TM predicts that ScSnTe (P4/nmm, #129) (+1% (001) biaxial strain, out-of-plane dimension fixed) has a near-Fermi-level density of states (DOS, window half-width ≈ 0.2 eV) of 0.509 states/eV per atom, a ΔE vs. the undeformed cell of 2.354 meV per atom and a mean in-plane normal stress in the tension-positive convention of 1.837 GPa.
WC gives Zn4S2SeTe (Pm) a mh* (harmonic average over directions) of 0.295 m_e.
CHGNet 0.3.0 (machine-learned potential) gives ordered GaSb0.75P0.25 (P-43m, #215) a V/N of 27.0 Å3/atom.
LDA gives CaHfPt2Al (I-4m2) a near-Fermi-level density of states (DOS, window half-width ≈ 0.2 eV) of 0.695 states/eV per atom.
r²SCAN predicts that MnFeAl2 (P4/mmm, #123) has a magnetic moment per atom of 0.70 μB/atom. In the lab, MnFeAl2 (alloy, Pm-3m) shows a saturation moment per atom of 0.4725 μB (5 K, vibrating sample magnetometry).
vdW-DF predicts that CdMg2SeTe2 (C222, #21) (remark: doubtful: the cell is unstable against strain in DFT) has an incompressibility of 38 GPa.
HSE06 gives V2WO8 (Cm) a calculated minimum direct band gap of 3.000 eV.
GGA-PBEsol predicts that Tl2ZrF6 (P-3m1, #164) (biaxial ε∥ = +1%, (0001) plane) has a ΔE vs. the undeformed cell of 0.486 meV per atom and a mean in-plane normal stress in the tension-positive convention of 0.446 GPa.
sX-LDA predicts that NbMo2Si6 (C222, #21) has a near-Fermi-level density of states (DOS, window half-width ≈ 0.2 eV) of 0.245 states/eV per atom.
r2SCAN+rVV10 gives MgRhNiIn (F-43m) a calculated energy gap of 0.00 eV.
LDA predicts that Rh2InSn (P4/mmm, #123) has a V/N of 16.1 Å3/atom.
PET-OMAD-S (machine-learned potential) gives Ga2Al3Sb5 (Imm2) a V/N of 28.9 Å3/atom.
rev-vdW-DF2 gives HfTiS3Se (Cm) a calculated energy gap of 0.00 eV.
GGA-PBEsol gives YZrPd2Sb2 (P-3m1, #164) a calculated density of 8.576 g/cc, a mean nearest-neighbor separation of 2.788 Å, a lattice constant a of 4.554 Å, a lattice constant c of 6.861 Å and a ⟨dNN⟩ (Y site, 14-fold coordination) of 3.305 Å.
SevenNet-l3i5+D3(BJ) (machine-learned potential) gives BiNO2F6 (Cmmm, #65) (under an applied pressure of 6 GPa) a V/N of 12.4 Å3/atom.
r2SCAN-L gives KAgPtF6 (P312, #149) a formation energy of -1.80 eV atom⁻¹.
HSE06 predicts that CsAgS (P-6m2) has a calculated minimum direct band gap of 1.562 eV.
PET-OMat-S (machine-learned potential) predicts that Nb4CP2N (P-3m1, #164) has a Hill shear modulus of 92.04 GPa, an E_Hill of 239.9 GPa, an elastic tensor component C11 of 298.7 GPa, an elastic tensor component C12 of 111.9 GPa, an elastic tensor component C13 of 185.6 GPa and an elastic tensor component C33 of 275.2 GPa.
GGA-PBEsol predicts that BaMg2P2O8 (P-3, #147) has a min. optical phonon freq. at Γ (imag. as negative) of 66.03 cm-1, a direction-averaged optical dielectric constant of 2.489, a long-wavelength index of refraction (isotropic average) of 1.577 and a double refraction (ne − no) of 0.004.
HSE06 gives SrCaFe4Ge4 (Cmmm, #65) a V/N of 18.9 Å3/atom.
r2SCAN+SOC predicts that BaAu3Si (R3m, #160) has a formation energy of -0.61 eV atom⁻¹.
HSE06 gives Mg2Sc2MoWO8 (C2/m, #12) (uniaxially strained by -1.5% along [010]) (remark: not the ground state) a V/N of 11.6 Å3/atom.
HSE06 gives YNb2Ru3 (P4/mmm, #123) a near-Fermi-level density of states (DOS, window half-width ≈ 0.2 eV) of 0.704 states/eV per atom.
r²SCAN predicts that Ca3AsF3 (P21/m, #11) has a V/N of 21.4 Å3/atom.